Simulation summary

carbon diselenide in Pa-3, cubic was studied in mBEEF (remark: doubtful: it includes the strain energy of another functional's geometry), where its energy relative to the Pnma phase equals -1.95 meV atom⁻¹. Y6PbGe3Si4 in P1, triclinic (biaxial ε_∥ = -4.5%, (001) plane) was studied in mBEEF, where its electronic DOS in a window of about ±0.4 eV centered on the Fermi energy equals 0.388 states/eV per atom. Within DFT (LDA), AuS2I in C222_1, orthorhombic is found to have an electron band mass of 0.70 m_0. Sc2S2Te in P-3m1, trigonal was studied in DFT-PBEsol, where its calculated E_gap equals 0.73 eV. Cr2PdTe6 in P-31m, trigonal (at 2 GPa) was studied in DFT-PBEsol, where its calculated E_gap equals 0.00 eV. Within MEAM (force field), MnFe4 in C2/m, monoclinic is found to have an average volume per atom of 11.8 Å^3/atom. Within DFT-PBEsol, UCo2Si2 in Fmmm, orthorhombic is found to have an electronic DOS in a window of about ±0.4 eV centered on the Fermi energy of 1.667 states/eV per atom and a maximum atom-resolved spin moment of 1.295 μ_B. mercurous fluoride in I4/mmm, tetragonal (at 1.5 GPa) was studied in vdW-DF-cx, where its calculated E_g (direct) equals 2.099 eV. Within DFT-PBEsol, Cd4SnSe2Te3 in Imm2 (on the lattice of Pb4SnSe2Te3) is found to have an electronic DOS in a window of about ±0.2 eV centered on the Fermi energy of 0.186 states/eV per atom. Ga2GeN in P63/mmc was studied in DFT-PBEsol, where its average volume per atom equals 13.8 Å^3/atom. PtSi2O4 in P2_1/c, monoclinic (-3% [100] uniaxial strain, lateral dimensions fixed) was studied in r²SCAN+rVV10, where its electron band mass equals 0.67 m_0. Mo2Al3 in I4/mmm, tetragonal was studied in LAK, where its electronic DOS in a window of about ±0.2 eV centered on the Fermi energy equals 0.429 states/eV per atom. BaLaMn2S5 in P4/mmm, tetragonal was studied in HSE12s, where its calculated E_gap equals 0.00 eV. Within DFT (LDA), Ag2HfBr5I in I4mm is found to have a calculated E_g (direct) of 1.323 eV. Within DFT-PBEsol, Mg5Ag6Ga in Immm, orthorhombic is found to have a B_0 of 76 GPa. TiRuCoAl in Pmmm, orthorhombic was studied in DFT-PBEsol, where its shear sound speed (polycrystalline) equals 3.966 km s⁻¹ and its Debye characteristic temperature from elastic data equals 561.3 K. Within DFT-PBEsol, PdHgCu3 in C2/c, monoclinic (remark: without LO-TO splitting) is found to have a highest-frequency Γ mode without LO–TO splitting of 225 1/cm. Within vdW-DF3-opt2, C18H10Te4 in P-1 (at 1.5 GPa) is found to have an average volume per atom of 11.6 Å^3/atom. Within DFT-r2SCAN, Zr3Pd4Sb4 in I-42m is found to have a calculated E_gap of 0.84 eV. Within WC, In3Ga2AsSb4 in R3m, rhombohedral (biaxial ε_∥ = +0.5%, (0001) plane) is found to have an electronic DOS in a window of about ±0.2 eV centered on the Fermi energy of 0.046 states/eV per atom, a strain energy of 0.468 meV atom⁻¹ and an average in-plane stress (tensile positive) of 0.462 GPa. MoRu2Co in Pmm2, orthorhombic was studied in DFT-HSE06, where its electronic DOS in a window of about ±0.2 eV centered on the Fermi energy equals 0.496 states/eV per atom. hafnium germanate in Cmmm, orthorhombic was studied in DFT-r2SCAN, where its directional harmonic mean hole mass ⟨1/m_h*⟩⁻¹ equals 1.689 m_0. Within DFT-HSE06, HfIrAg in Cmcm is found to have a calculated E_gap of 0.00 eV. Within DFT-HSE06, Hf6CuTe2 in P-62m is found to have a calculated E_gap of 0.00 eV. CrCo5 in P4/mmm, tetragonal was studied in PBEsol+DMFT, where its largest long-lived d-shell local moment in the paramagnetic state equals 0.641 μ_B, its maximum short-time (τ = 0) d-shell moment equals 2.021 μ_B and its quasiparticle mass enhancement equals 1.873. Within r²SCAN+D3(BJ), gray As in R-3m (-1.2% biaxial strain in the (0001) plane) is found to have an ε_zz (z normal to the (0001) plane) of 2.886 %. Mn2Ga5 in P4/mbm, tetragonal (biaxial ε_∥ = +1.2%, (110) plane) was studied in DFT-HSE06, where its net magnetization equals 0.91 μB/atom. In experiments on unstrained Mn2Ga5 (P4/mbm), the saturation moment per atom is 0.3871 μB (magnetisation measurement). Within rev-vdW-DF2, W2SSe3 in P3m1, trigonal is found to have an E_f of -0.65 eV per atom. Ga2IBr in C2/m, monoclinic (biaxial ε_∥ = -2.4%, (001) plane) was studied in rev-vdW-DF2, where its calculated E_gap equals 0.49 eV. Ca3CdO4 in Pmmm, orthorhombic was studied in r²SCANh, where its energy at which optical absorption first reaches 10 per micrometre equals 4.850 eV, its reflectance at 589 nm equals 10.31 %, its optical constant n at 589 nm equals 1.946, its k (589 nm) equals 0.000, its optical constant n at 193 nm equals 2.361 and its k (193 nm) equals 0.555. Na2LiWO3Br3 in R3, rhombohedral was studied in DFT-PBEsol (remark: doubtful), where its directional harmonic mean hole mass ⟨1/m_h*⟩⁻¹ equals 0.894 m_0. La2Ir3AlSi4 in P-4m2, tetragonal (at 1.5 GPa) was studied in DFT-PBEsol, where its calculated E_gap equals 0.00 eV.